GW (G₀W₀@r2SCAN) gives NdZnSbO [P4/nmm] (start: r²SCAN) (remark: 4f levels left out) a calculated VBM–CBM gap of 0.91 eV.
r2SCAN+rVV10 gives Ba2Hg5Sn3 intermetallic [Ibam] a calculated VBM–CBM gap of 0.00 eV.
HSE06 gives Pb2ZnMnO6 (lead zinc manganese oxide) [R3] a calculated VBM–CBM gap of 0.21 eV.
HSE06 predicts that Al7Ru8IrO32 (aluminum ruthenium iridium oxide) [P-1] has a calculated VBM–CBM gap of 0.71 eV.
an optimally tuned hybrid predicts that antifluorite dilithium oxide has a calculated VBM–CBM gap of 8.42 eV. In experiments on Li2O (Fm-3m), the band gap is 8.0 eV (single crystal).
r2SCANh predicts that Ag8BiCd16Al7S32 [I-42m] has a calculated VBM–CBM gap of 2.00 eV.
HSE06 gives Mg4GeN4 [P-1] a calculated VBM–CBM gap of 2.68 eV.
HSE06 gives SbSiTe3 [R-3] a calculated VBM–CBM gap of 0.76 eV. Experiment gives SbSiTe3 (R-3) a band gap of 0.6 eV (powder, optical absorption edge).